[DFT (PBEsol)] Hf3ZrN4 (space group Pm-3m): Poisson's ratio νH in the Hill approximation = 0.251, longitudinal sound speed in the polycrystalline material = 6.407 km s⁻¹, transverse wave speed cT in a polycrystalline solid = 3.692 km s⁻¹, elastic-constant Debye temperature TD = 540.8 K
[DFT (PBE)] orthorhombic Ti2NbN3 (space group Immm): longest Ti–X distance (X = first-shell neighbor) = 2.157 Å
[PET-OMAD-S (machine-learned potential)] Si2CSn (space group Pmm2): isotropic shear modulus μ (Hill approximation) = 28.58 GPa, aggregate Young's modulus Y (VRH) = 78.45 GPa, Poisson's ratio νH in the Hill approximation = 0.372, Vickers hardness (empirical model) = 4.315 GPa, longitudinal sound speed in the polycrystalline material = 5.614 km s⁻¹, transverse wave speed cT in a polycrystalline solid = 2.530 km s⁻¹
[MACE-MPA-0 (machine-learned potential)] tetragonal Cd3S2Se (space group I-4m2): V/N = 27.5 Å³/atom
[MACE-MPA-0 (machine-learned potential)] cubic Fe7Co (space group Im-3m), -2% uniaxial strain along [110]: strain energy per atom = 4.013 meV/atom, uniaxial tensile stress (negative in compression) = -5.330 GPa
[PBEsol+D3(BJ)] orthorhombic silicon(IV) selenide, +3% biaxial strain in the (100) plane: average electron effective mass = 0.73 m₀
[DFT-LDA] orthorhombic CoPtPdMn (space group Pmmm), -2.4% uniaxial strain along [010]: electronic density of states near the Fermi level (within about 0.4 eV) = 1.217 states/eV per atom, largest atomic spin magnetic moment = 3.340 Bohr magnetons
[DFT (PBEsol)] Mg2SiO4 (space group Fd-3m): calculated density = 3.547 g/cc, average nearest-neighbour interatomic distance = 1.785 Å, cell parameter a = 8.077 Å, average nearest-neighbor distance at the 6-coordinate Mg site = 2.064 Å; vs expt.: density 3.549 g/cm³ (γ, 298 K), a = 8.065 Å (γ, spinel type (ringwoodite), single crystal)
[DFT (PBE)] monoclinic Ta2NbVO10 (space group Pm), +1% uniaxial strain along [100]: strain energy per atom = 0.625 meV/atom, uniaxial tensile stress (negative in compression) = 1.686 GPa
[PBE+D3(BJ)] tetragonal Cs2HgF4 (space group I4/mmm), -1.5% biaxial strain in the (001) plane: V/N = 22.0 Å³/atom
[PET-MAD-S 1.6 (machine-learned potential)] WMoO6 (space group P21) (remark: doubtful: this method may have relaxed the cell to another structure than the given one): incompressibility = 69 GPa
[MACE-MPA-0 (machine-learned potential)] In4GaAl2As7 (space group R3m): isotropic shear modulus μ (Hill approximation) = 23.28 GPa, aggregate Young's modulus Y (VRH) = 61.38 GPa, C11 = 94.60 GPa, C12 = 40.10 GPa, C13 = 32.96 GPa, C33 = 106.2 GPa
[revPBE] wurtzite gallium mononitride (remark: without LO-TO splitting): maximum zone-center phonon frequency (no LO-TO splitting) = 643 1/cm; vs expt.: highest zone-centre phonon 692 cm⁻¹ (300 K, inelastic x-ray scattering)
[DFT (PBE)] cubic elemental gallium (space group I-43d), -1.5% uniaxial strain along [110]: V/N = 18.9 Å³/atom; vs expt.: unstrained Ga (Cmcm): volume 18.63 Å³/atom (220 K, diffraction)
[DFT (PBEsol)] Hf3Zr2B4N (space group R3m): heat of formation = -0.76 eV per atom
[DFT (PBEsol)] Cu2TlSe2O10 (space group C2/m), -1.5% biaxial strain in the (001) plane: cell parameter a = 9.315 Å, lattice constant b = 5.981 Å, lattice parameter c = 8.854 Å, calculated density = 4.899 g/cc, average nearest-neighbour interatomic distance = 1.774 Å, minimum first-shell distance around O = 1.624 Å
[SevenNet-l3i5 (machine-learned potential)] Cr6RuCoN2 (space group P4/mmm): incompressibility = 281 GPa
[r2SCAN meta-GGA] Cu12Sn3Sb (space group Pmm2), +0.75% biaxial strain in the (001) plane (remark: doubtful): strain energy per atom = 0.569 meV/atom
[r2SCAN+D3(BJ)-ATM] monoclinic CdSn2O3 (space group C2/m), +1.2% uniaxial strain along [010]: V/N = 17.6 Å³/atom
[DFT (PBEsol)] monoclinic Li3Al2As2 (space group C2/m): average nearest-neighbor distance at the 8-coordinate As site = 2.748 Å
[PET-OMAD-S (machine-learned potential)] trigonal PdAu3Sn (space group P3m1), -1.5% biaxial strain in the (0001) plane: V/N = 18.9 Å³/atom
[DFT (PBE)] rhombohedral Sm2Mn2Fe15 (space group R-3m): cell parameter a = 8.358 Å, lattice parameter c = 12.36 Å
[MACE-MPA-0 (machine-learned potential)] trigonal RuNbN (space group P3m1) (remark: doubtful: it relaxed to a cell whose proportions differ from the given one's by over 8%; without LO-TO splitting): maximum zone-center phonon frequency (no LO-TO splitting) = 342 1/cm
[PBE+U] orthorhombic In2CrF5 (space group Cmcm): largest atomic spin magnetic moment = 2.900 Bohr magnetons